Simulation summary

compound; symmetry; case; functional; remark; result; measured
PbAl2O4; Ama2; -; LDA; -; average volume per atom 13.6 A^3/atom; volume 14.14 Å³/atom (diffraction)
Sb2Te3; R-3m; freestanding sheet, 2 layers; PBE+D3(BJ); -; directionally averaged hole effective mass (harmonic mean) 0.132 m₀; -
(110)-oriented B2 NiAl surface; -; 12.0 Å film; LDA; -; computed electronic band gap 0.00 eV; bulk NiAl (CsCl structure, Pm-3m): band gap 0 eV (metallic, no gap)
MgPb4SnS6; P2/m; -; PBE; -; "lattice constant a 7.184 Å; length of lattice vector b 4.137 Å; lattice constant c 10.19 Å; crystallographic density D_x 6.385 g/cm3; avg. NN distance r_NN 2.844 Å; lattice angle β of the conventional cell 90.21 °"; -
TaS2; -; freestanding sheet; rev-vdW-DF2; -; E_vac − E_F 5.29 eV; -
1:2 ordered perovskite Ba3MgNb2O9; -; neutral Ba vacancy defect (Vac(Ba)) (site 1 of 2), 30-atom cell, from the pure elements; LDA; doubtful: it includes the strain energy of another functional's geometry; formation energy 10.49 eV; -
NiSi; -; (001) slab, about 11 Å thick, with Ti for the outermost Ni; r2SCAN; -; E_vac − E_F 3.97 eV; -
TaNbN2; Pmm2; -; LDA; -; bulk elastic modulus 367 GPa; -
Al5As2PSb2; C2; -; WC; doubtful: it includes the strain energy of another functional's geometry; enthalpy of formation -0.33 eV per atom; -
(010)-oriented C54-TiSi2 surface; -; 10.2 Å film; PBEsol; -; "avg. NN distance r_NN 2.502 Å; slab thickness d between the centres of the outermost atoms 9.238 Å; shortest interatomic distance 2.479 Å"; -
Ir2Al9; P21/c; (001) surface, 13.1 Å film; RPBE; -; E_vac − E_F 4.25 eV; -
YSc2N3; I4/mmm; (110) surface, 9.3 Å film; RPBE; -; EA 2.66 eV; -